According to PBEsol, LaTiPt2Zn (space group No. 119) has a K_0 of 129 GPa.
At the PBEsol level, a substitutional Co impurity at the Cu site (Co(Cu)) in Mg3Y2Cu (space group No. 166) (1/4 substitution) shows an electronic density of states near the Fermi level (within about 0.4 eV) of 0.969 states/eV per atom.
According to PBEsol, a (010) film of MgCoGa2 (about 7 Å thick (on the ordered crystal's own axes)) has a work function Φ of 4.44 eV.
According to r²SCAN, the (110) surface of Ru5GeSi4 (space group P4/mmm) (6.2 Å film) has a work function Φ of 4.85 eV.
According to HSE06, the (10-10) surface of Zr3MnAl3Si2 (space group P-62m) (22.7 Å film) (remark: doubtful: it includes the strain energy of another functional's geometry) has a surface energy σ of 1.73 J/m2.
At the PET-OMat-S (machine-learned potential) level, ordered Cd0.8Zn0.2S0.8Te0.2 (space group No. 119) shows a G_Hill of 17.96 GPa, a polycrystalline Young's modulus (Hill) of 48.20 GPa, a single-crystal elastic constant C11 of 80.41 GPa, a single-crystal elastic constant C12 of 27.78 GPa, a single-crystal elastic constant C13 of 44.07 GPa and a single-crystal elastic constant C33 of 64.84 GPa.
At the r²SCAN level, the (0 0 1) surface plane of SrPt4Ga2 (space group No. 136) (6.0 Å thick film) shows a work function Φ of 4.17 eV.
According to optB88-vdW, SrIrCoSi2 (space group No. 119) has an electronic density of states near the Fermi level (within about 0.2 eV) of 0.362 states/eV per atom.
According to PBEsol, Ag6Al (space group No. 148) has a K_0 of 119 GPa.
At the SG4 level, ZnSnSiO5 (space group C2/c) shows a m_e* of 0.33 m_e.
According to HSE06, ScHfAg (space group No. 62) has an electronic density of states near the Fermi level (within about 0.4 eV) of 0.876 states/eV per atom.
At the HSE06 level, a neutral Ir vacancy (V(Ir)) (site 2 of 3) in Sc2Ir5B4 (space group No. 69) (33-atom cell, chemical potentials of the pure elements) (remark: doubtful: it includes the strain energy of another functional's geometry) shows a ΔE_f of 3.24 eV.
At the MACE-MPA-0 (machine-learned potential) level, BaCuBi (space group No. 109) shows a cell volume per atom of 31.5 Å³ per atom. When BaCuBi (P63/mmc) is measured, the volume is 30.43 Å³/atom (diffraction).
According to HSE06, a neutral Zr vacancy (V(Zr)) (site 3 of 3) in Zr3Nb3C2N4 (space group No. 99) (48-atom supercell) has an electronic density of states near the Fermi level (within about 0.4 eV) of 0.254 states/eV per atom.
According to PBEsol+DMFT, Co substituting for Zr in Zr3O (space group P6322) (1 in 18) has a largest lasting magnetic moment of any d shell in the paramagnetic regime of 0.967 Bohr magnetons and a maximum instantaneous local moment of a d shell of 1.659 Bohr magnetons.
At the optB88-vdW level, the (1 1 0) surface plane of BaZnO2 (space group No. 33) (9.6 Å thick film) shows an ionization potential of 2.92 eV.
At the r2SCAN+SOC level, W2SeTe3 (space group Pmc21) (remark: doubtful: it includes the strain energy of another functional's geometry) shows an E_form of -0.17 eV/atom.
According to HISS, Pt3Cu4 (space group No. 139) has a calculated band gap of 0.00 eV.
According to PBEsol, a neutral In vacancy (V(In)) in NiAgIn4 (space group No. 123) (24-atom cell, chemical potentials of the pure elements) (remark: doubtful) has a ΔE_f of 1.36 eV.
According to r2SCAN+SOC, Rb2KAt3 (space group No. 164) has a m_e* of 0.28 m_e.
At the r2SCAN+D3(BJ) level, a neutral Sn vacancy (V(Sn)) in Cs2SnBrI3 (space group No. 71) (35-atom supercell) (remark: doubtful) shows a net spin magnetisation per cell of 0.500 Bohr magnetons and a highest spin moment of any atom of 0.062 Bohr magnetons.
At the r²SCAN level, a substitutional Cu impurity at the Pb site (Cu(Pb)) (site 2 of 3) in Pb6STe5 (space group No. 164) (1/24 substitution) shows a calculated widest DOS gap near the Fermi level E_F of 0.842 eV and a calculated energy gap between occupied and unoccupied states of 0.000 eV.
According to r2SCAN+rVV10, neutral W on the Nb site (W(Nb)) in NbWCo4 (space group No. 164) (36-atom cell, chemical potentials of the pure elements) (remark: doubtful: it includes the strain energy of another functional's geometry) has a ΔE_f of 0.54 eV.
At the HISS level, the (100) surface of Zr2TiGa2 (space group P4/mbm) (10.5 Å film) shows a total magnetic moment per atom of 0.54 μ_B/atom.
At the PBEsol level, La4Al3InSe8 (space group Cm) shows an E_form of -1.38 eV/atom.
According to PBEsol, WPt3Ni (space group No. 15) (remark: without LO-TO splitting) has a highest phonon wavenumber at q = 0 (without LO–TO splitting) of 213 cm^-1.
At the r²SCAN level, the (0 0 1) surface plane of Ti2NbAl9 (space group No. 71) (11.5 Å thick film) shows a work function Φ of 4.45 eV.
According to SOGGA11, a neutral Bi vacancy (V(Bi)) in ordered BiSbSe0.5Te2.5 (space group No. 12) (30-atom supercell) has a calculated energy gap between occupied and unoccupied states of 0.000 eV.
According to HISS, a substitutional Au impurity at the Ni site (Au(Ni)) in Hf4NiSi (space group No. 97) (1/4 substitution) (remark: doubtful: the average over energy may be far from the value at the Fermi level itself, and can even change the other way) has an electronic density of states near the Fermi level (within about 0.4 eV) of 0.734 states/eV per atom.
According to PBEsol, a substitutional Pb impurity at the Ta site (Pb(Ta)) (site 1 of 3) in TiTaC2 (space group No. 99) (1/12 substitution) has a substitution energy E_sub of 8.77 eV.
At the r²SCAN level, a neutral Cr vacancy (V(Cr)) in CrIr2Zn (space group No. 123) (32-atom cell, chemical potentials of the pure elements) shows a ΔE_f of 2.68 eV.
At the LDA level, LaScTiRuO6 (space group No. 146) (remark: doubtful: it includes the strain energy of another functional's geometry) shows an energy relative to the composition-weighted average of LaScTi2O6 and LaScRu2O6 in their R3 forms of -108.3 meV/atom.